Compound  Space group  Case  Functional  Remark  Result  expt.
rhombohedral CaS  R-3m  neutral sulfur vacancy defect, (111)-oriented, in-plane biaxial strain of +1.2%, supercell size 32 atoms  GGA-PBE  -  mean outward shift of the defect site's first shell of neighbours -0.002 Å; largest shift of a host atom 0.007 Å  -
orthorhombic ordered W0.75Mo0.25S2  Imm2  -  HSEsol  doubtful: the step to a band edge, which was taken from another method's bands, may not hold here  calculated widest gap near the Fermi level 1.454 eV; calculated gap between filled and empty levels 1.454 eV  W0.75Mo0.25S2 (alloy, P63/mmc): optical gap = 1.9 eV (1 layer, reflectance contrast at room temperature)
orthorhombic ordered W0.5Mo0.5Si2  Cmme  -  GGA-PBEsol  -  lattice constant a 4.519 Å; lattice constant b 7.815 Å; lattice constant c 9.038 Å; density 8.159 g/cm³; mean distance to the nearest neighbour 2.588 Å; shortest distance between two atoms 2.579 Å  -
orthorhombic ordered Hf0.25Zr0.75O2  Pmm2  neutral zirconium vacancy defect (site 1 of 2), 24-atom supercell, referenced to the pure elements  GGA-PBEsol  -  formation energy 16.90 eV  -
galena (PbS)  -  (001) slab, film 17.7 angstroms in thickness  GGA-PBEsol  -  mean distance to the nearest neighbour 2.768 Å; distance between the film's outermost nuclei 14.64 Å; shortest distance between two atoms 2.736 Å  -
monoclinic CdCaI4  P2/m  isolated sheet, number of layers: 3  PBE+D3(BJ)  -  electron affinity 4.10 eV  -
MoMn  Cmmm  (010) surface, 12.7 Å film  GGA-PBEsol  -  surface energy 2.92 J/m2  -
MgAg  R-3m  (11-20) surface, 7.5 Å film  DFT-LDA  -  surface energy 1.04 J/m2  -
Ga5Al3N3Sb5  P3m1  -  PBE+D2  -  calculated band gap 0.00 eV  -
alpha-CdSO4  -  indium at the cadmium position, 1/4 substitution  GGA-PBE  doubtful  net spin moment of the cell 0.329 μB; largest spin moment on one atom 0.078 μB  -
chalcopyrite LiInTe2  I-42d  neutral Li vacancy, 32-atom cell, from the pure elements  GGA-PBEsol  doubtful  formation energy 2.57 eV  -
tetragonal ordered Ge2.5Si0.5N4  I-4  bismuth at the germanium position (site 2 of 2), x_Bi = 20%  GGA-PBE  -  calculated gap between filled and empty levels 0.000 eV  -
tetragonal AlLaO3  I4/mcm  mercury at the aluminum position, 1/8 substitution  GGA-PBEsol  -  substitution energy 10.65 eV  -
trigonal Mg3P2(11-20) slab  P-3m1  film 12.4 angstroms in thickness  optB88-vdW  -  electron affinity 3.65 eV  -
trigonal ordered In0.25Ga0.75Se0.5S0.5  P3m1  neutral indium vacancy defect, 32-atom supercell, referenced to the pure elements  PBE+D3  doubtful: it includes the strain energy of another functional's geometry  formation energy 2.41 eV  -
monoclinic Ta3ZrC4  P2_1/m  neutral carbon vacancy defect (next to 3 Ta and 3 Zr), 32-atom supercell, referenced to the pure elements  GGA-PBE  -  formation energy 0.87 eV  -